Tl5P3S3 in Pmm2, #25
functional: PBEsol
Γ-point frequency of the computational cell's topmost phonon branch: 314.2 1/cm

intermetallic InNi2Ga in P4/mmm, #123
functional: r2SCAN
intrinsic resistivity at 300 K: 10.2 μΩ cm

tetragonal SrC2 in I4/mmm, #139, ε_biax = -4.5% in the (001) plane
functional: PBEsol+D3(BJ)
cell volume per atom: 16.7 Å^3/atom
experiment: unstrained SrC2 (I4/mmm): volume = 19.09 Å³/atom (diffraction)

Ti2Zr3S4Se6 in P3m1, #156
functional: LDA
density of states N(E) averaged over approximately EF ± 0.4 eV: 0.324 states/eV per atom

Lu2C3N6 in R-3c
functional: SevenNet-l3i5 (machine-learned potential)
minimum optical phonon frequency ω_min at the Γ point (imaginary modes negative): 54.06 1/cm

C40 TaGe2, P = 10 GPa
functional: PET-OMAD-S (machine-learned potential)
minimum optical phonon frequency ω_min at the Γ point (imaginary modes negative): 103.1 1/cm

intermetallic Ti4W5 in P-3m1, #164
functional: r²SCAN+SOC
cell volume per atom: 16.0 Å^3/atom

intermetallic Cu2Au2Ag in C2/c, #15, ε_biax = -0.75% in the (001) plane
functional: EAM (force field)
minimum optical phonon frequency ω_min at the Γ point (imaginary modes negative): 45.31 1/cm

copper lithium iodide Cu4LiI5 in R-3m, #166
functional: PBEsol
minimum optical phonon frequency ω_min at the Γ point (imaginary modes negative): -50.75 1/cm

barium ruthenium telluride BaRuTe in P-6m2, #187
functional: optB86b-vdW
remark: doubtful
average Fermi velocity: 2.749 10⁵ m/s

AgCuAsO4 in I-4, #82
functional: MGGAC
magnetic moment per atom: 0.14 μ_B/atom

intermetallic ZnYSn2 in P4/mmm, #123, at the lattice parameters of MgYSn2
functional: r2SCAN
density of states N(E) averaged over approximately EF ± 0.2 eV: 0.419 states/eV per atom
average Fermi velocity: 7.781 10⁵ m/s
direction-averaged Drude plasma frequency: 6.859 eV
Drude plasma frequency for light polarized in the basal plane: 7.166 eV
c-axis unscreened plasma energy: 6.198 eV
bulk resistivity × MFP, directional mean: 11.28 10⁻¹⁶ Ω m²